First-principles data

1. CsSrSb (space group P63/mmc): HSE12 volume 39.2 Å3/atom
2. Pb₅S₂SeTe₂ (space group I4mm): PET-MAD-S 1.6 (machine-learned potential) volume 31.3 Å3/atom
3. AgCr₄MnSe₈ (space group F-43m), biaxial ε∥ = -1.6%, (001) plane: PET-OMat-S (machine-learned potential) volume 21.4 Å3/atom
4. rock-salt LaN (space group Fm-3m): CHGNet 0.3.0 (machine-learned potential) volume 18.6 Å3/atom; vs measured: volume = 18.30 Å³/atom (diffraction)
5. Tl₄IrS₄ (space group C2/m): DFT-r2SCAN volume 23.3 Å3/atom
6. HfZrSTeSe₂ (space group Pm): rev-vdW-DF2 volume 25.9 Å3/atom
7. Ta₄Cu₅ (space group I4/mmm): PET-OMat-S (machine-learned potential) volume 15.0 Å3/atom
8. ordered RuGe₀.₅Si₀.₅ (space group P2₁), biaxial ε∥ = +1.2%, (010) plane: PET-OMAD-S+D3(BJ) (machine-learned potential) volume 13.2 Å3/atom
9. NaLaTi₂O₆ (space group P4/mmm): DFT-PBEsol volume 11.6 Å3/atom
10. LiH4PCO3 (space group P21/c): r2SCAN+D3(BJ)-ATM volume 9.7 Å3/atom; vs measured: volume = 9.95 Å³/atom (85 K, diffraction)
11. B20 PtAl (space group P213): DFT-PBEsol volume 14.4 Å3/atom
12. CsBaI₃ (space group Cmcm): DFT-PBEsol volume 50.1 Å3/atom
13. Rh₄P₄Se₃S (space group R3): SCAN volume 16.0 Å3/atom
14. Yb2FeH6 (space group Fm-3m): PET-OMat-S (machine-learned potential) volume 8.6 Å3/atom
15. USn (space group Pm-3m): HSE03 volume 26.6 Å3/atom
16. Hg₃ZnS₂Se₂ (space group P3m1): DFT-r2SCAN (remark: doubtful) volume 26.1 Å3/atom